When In2GaAlO6 in R3 (+0.75% biaxial strain in the (11-20) plane) is calculated with SevenNet-l3i5 (machine-learned potential), the strain energy is 1.045 meV atom⁻¹ and the ⟨σ$_∥$⟩ (tension positive) is 1.997 GPa.

We ran DFT (PBE) on Hf3ZrO8 in P-4m2 (+1.5% uniaxial strain along [100]) (remark: doubtful: the differences between the cells may be largely numerical noise or rounding) and found that its electron effective mass m* is 1.04 m0.

When diamond cubic Sn is calculated with DFT (PBE), the bulk modulus B$_0$ is 36 GPa. Experimentally, it has a bulk modulus of 43 GPa (diamond cubic (alpha)).

We ran MACE-MPA-0 (machine-learned potential) on Ca$_2$In$_2$O$_5$ in Ima2 and found that its frequency of the lowest Γ-point optical mode (negative values denote imaginary frequencies) is -40.11 cm-1.

We ran DFT (r2SCAN) on BaPbMn$_2$O$_6$ in P$\bar{6}$m2 and found that its magnetic moment per atom is 0.60 Bohr magnetons per atom.

We ran DFT (PBEsol) on Cd4SSeTe2 in Pm (+1.5% biaxial strain in the (001) plane) and found that its distance from Te to its farthest first-shell neighbor is 2.841 Å and its ε$_⊥$ (normal to the (001) plane) is -1.702 %.

When ScGe$_2$SbS$_5$ in P3m1 is calculated with PBE0, the calculated minimum direct band gap is 1.682 eV.

We ran PBE+D3(BJ) on tetradymite-type Sb$_2$SeTe$_2$ (ε$_{biax}$ = +0.8% in the (0001) plane) and found that its volume is 29.9 Å3/atom. Measurements on unstrained Sb2SeTe2 (R-3m) find a volume of 30.32 Å³/atom (302 K, diffraction).